Calculated properties

When the (114) tetragonal Ru3Ir5 surface [I-4m2] is calculated with r2SCAN, the vacuum work function is 5.30 eV.

When YAuTe2 [P-421m] is calculated with r2SCAN, the mean atomic volume is 28.9 Å³ per atom.

We ran r²SCAN+rVV10 on the (114) tetragonal CdIn2Se4 surface [I-42m] and found that its surface energy per unit area is 0.61 J/m².

When hexagonal Ba3MgTa2O9 [P6_3/mmc] is calculated with a hybrid's calculation of manganese's light (HSE06 ΔSCF on r²SCAN+U's structure, scaled to measurement), the Mn²⁺ photoluminescence (PL) energy is 1.696 eV.

We ran r2SCAN on the (221) surface of Co3Be5 [Cmmm] (no spin) and found that its surface energy per unit area is 2.77 J/m².

We ran r²SCAN+rVV10 on orthorhombic HgSnSe [Cmme] and found that its mean atomic volume is 26.6 Å³ per atom.

We ran RPBE on the (10-11) hexagonal ScMn6Sn6 surface [P6/mmm] and found that its vacuum work function is 4.18 eV.

When cubic Tl6SnBr8 [Fm-3m] is calculated with r²SCAN+rVV10, the compression modulus is 18 GPa.